DFT results

Within DFT (PBEsol), VNbN2 (No. 25) is found to have a longitudinal sound velocity v_l (polycrystalline) of 9.410 km s⁻¹, a shear sound speed (polycrystalline) of 5.692 km s⁻¹ and a Debye characteristic temperature from elastic data of 882.9 K.
Within MACE-MPA-0 (machine-learned potential), AgCuCdSiS4 (No. 82) is found to have a lowest zone-center optical phonon frequency (negative if imaginary) of 41.51 1/cm.
Within SevenNet-l3i5 (machine-learned potential), Zr2TiMnAl3 (No. 183) (remark: doubtful: this method may have relaxed the cell to another structure than the given one) is found to have an incompressibility of 121 GPa.
Within HSE06 hybrid DFT, RhPtZnGa (No. 47) is found to have a lowest zone-center optical phonon frequency (negative if imaginary) of 116.4 1/cm.
NaScS2 (No. 160) was studied in PET-MAD-S 1.6 (machine-learned potential), where its lowest zone-center optical phonon frequency (negative if imaginary) equals 126.6 1/cm, its direction-averaged lattice contribution to the thermal conductivity at 300 K equals 5.556 W/m·K, its lattice thermal conductivity perpendicular to the c axis at 300 K equals 7.071 W/m·K, its lattice thermal conductivity κ_L along c at 300 K equals 2.524 W/m·K and its direction-averaged lattice contribution to the thermal conductivity at 300 K with every element isotopically pure equals 5.577 W/m·K.
Within PET-OMAD-S (machine-learned potential), LaGaSe2 (No. 4) (external pressure of 4 GPa) (remark: without LO-TO splitting) is found to have a highest-frequency Γ mode without LO–TO splitting of 215 1/cm.
wurtzite ZnTe (P63mc) (at 2 GPa) was studied in MACE-MPA-0 (machine-learned potential), where its mean atomic volume equals 28.8 A^3/atom. As measured, ZnTe (P63mc) at ambient pressure has a volume of 27.59 Å³/atom (diffraction).
HfZr3Ti2N6 (P-3m1) was studied in HSE06 hybrid DFT, where its ΔH_f equals -1.79 eV/atom.
Within DFT (PBEsol), WRuNi2 (No. 119) is found to have an intrinsic resistivity at 300 K of 20.4 μΩ cm.
Within HSE06 hybrid DFT, In3Al2P3As2 (Imm2) is found to have a ΔH_f of -0.46 eV/atom.
Within HISS, FrAgF5 (No. 12) (under biaxial strain of -1% in the (010) plane) is found to have a calculated bandgap of 0.00 eV.
Within HSE03, LaCu2P2 (No. 164) is found to have a mean density of states in a window of roughly ±0.2 eV centred on E_F of 0.491 states/eV per atom.
Within PBEsol+SOC, silver selenide (No. 164) is found to have a mean density of states in a window of roughly ±0.2 eV centred on E_F of 0.282 states/eV per atom and an average band velocity magnitude at E_F of 4.176 10⁵ m/s.
MgTaAu2 (No. 47) was studied in DFT (PBEsol), where its incompressibility equals 137 GPa.
Within r2SCAN+D3(BJ), Zr3S5Te (No. 156) (under uniaxial strain of +3% in the [11-20] direction, other dimensions fixed) (remark: without LO-TO splitting) is found to have a highest-frequency Γ mode without LO–TO splitting of 331 1/cm.
KBa2ReO6 (Fm-3m) was studied in DSH, where its calculated bandgap equals 4.18 eV.
AlGa2P2Sb (No. 8) was studied in PET-OMAD-S (machine-learned potential), where its maximum phonon frequency at Γ (simulation cell) equals 420.1 1/cm.
Zn2LaAs2 (No. 164) was studied in r2SCAN meta-GGA, where its product of resistivity and electron mean free path along the c direction equals 120.7 10⁻¹⁶ Ω m².
ordered Ga0.2Al0.8P (No. 82) (under biaxial strain of +1.6% in the (001) plane) was studied in BEEF-vdW, where its E_strained − E_unstrained equals 4.200 meV/atom and its average in-plane stress (tensile positive) equals 2.002 GPa.
TiCd2 (P4/nmm) was studied in PET-MAD-S 1.6 (machine-learned potential), where its incompressibility equals 72 GPa.
Within SevenNet-l3i5 (machine-learned potential), Sn3InO (No. 221) (under biaxial strain of -2% in the (001) plane) (remark: without LO-TO splitting) is found to have a highest-frequency Γ mode without LO–TO splitting of 93 1/cm.
AlIr2Sn2 (No. 164) was studied in HSE06 hybrid DFT, where its incompressibility equals 168 GPa.
Within HSE06 hybrid DFT, MgCd4O5 (I-4) (-1.5% uniaxial strain along [001]) is found to have a calculated bandgap of 1.64 eV.
Ti3MoWAl (No. 139) was studied in DFT (PBEsol), where its mean density of states in a window of roughly ±0.4 eV centred on E_F equals 1.003 states/eV per atom.
Within r2SCAN meta-GGA, RbZnGaBr6 (No. 149) is found to have an average electron effective mass of 0.70 mₑ.
Within r2SCAN+D3(BJ), FrKF2 (R-3m) (remark: without LO-TO splitting) is found to have a highest-frequency Γ mode without LO–TO splitting of 245 1/cm.
Within vdW-DF-C09, Sr3Sc2Li2O5Se2 (I4/mmm) (remark: doubtful: it includes the strain energy of another functional's geometry) is found to have a ΔH_f of -2.95 eV/atom.
Within r2SCAN meta-GGA, Y2ScInN4 (P4/mmm) (+3% biaxial strain in the (001) plane, other dimensions held) is found to have a lowest zone-center optical phonon frequency (negative if imaginary) of -214.4 1/cm.
Within r2SCAN+D3(BJ)-ATM, YScAu2Ga2 (No. 12) is found to have a mean density of states in a window of roughly ±0.4 eV centred on E_F of 0.399 states/eV per atom.
Within HSE06 hybrid DFT, Zr2Ir (I4/mcm) (+4.5% shear strain between [100] and [001]) is found to have a calculated bandgap of 0.00 eV. As measured, unstrained Zr2Ir (I4/mcm) has a band gap of 0 eV (a metal, no gap).
Within r2SCAN meta-GGA, CaCu2C2 (No. 70) (constrained to the CaRu2C2 lattice) is found to have a calculated bandgap of 0.00 eV.
Within r2SCAN+SOC, Ti2Te (No. 194) is found to have a ΔH_f of -0.33 eV/atom.